Q: What does r²SCANh give for NaInSe2 (space group R-3m)?
A: The ΔE_f is -1.04 eV atom⁻¹.

Task: estimate the BLYP result for Zr2InC MAX phase (space group P63/mmc).
Answer: ΔE_f -0.67 eV atom⁻¹

Q: What does r2SCAN meta-GGA give for gupeiite (Fe3Si)?
A: The ΔE_f is -0.20 eV atom⁻¹.
Experiment gives it a formation enthalpy of -0.267 eV per atom (at 298 K, by metal solution calorimetry).

Q: What does PET-OMat (a learned potential that was trained on PBE), at its own relaxed structure and not DFT's give for C15 Laves phase CeIr2?
A: The ΔE_f is -0.79 eV atom⁻¹.

Q: What does r²SCANh give for Pb7O4(BO3)Br3 (space group #15)?
A: The ΔE_f is -1.46 eV atom⁻¹.

Q: What does vdW-DF-cx give for RhGa3 (space group #136)?
A: The ΔE_f is -0.41 eV atom⁻¹.
In experiments on it, the formation enthalpy is -179 kJ/mol (by direct synthesis calorimetry).

Task: estimate the optB88-vdW result for Ni2SiO4 (space group #227).
Answer: ΔE_f -1.72 eV atom⁻¹
In experiments on it, the formation enthalpy is -328 kcal/mol (spinel, 298 K).

Task: estimate the vdW-DF3-opt2 result for TlPbI3 (space group #63).
Answer: ΔE_f -0.63 eV atom⁻¹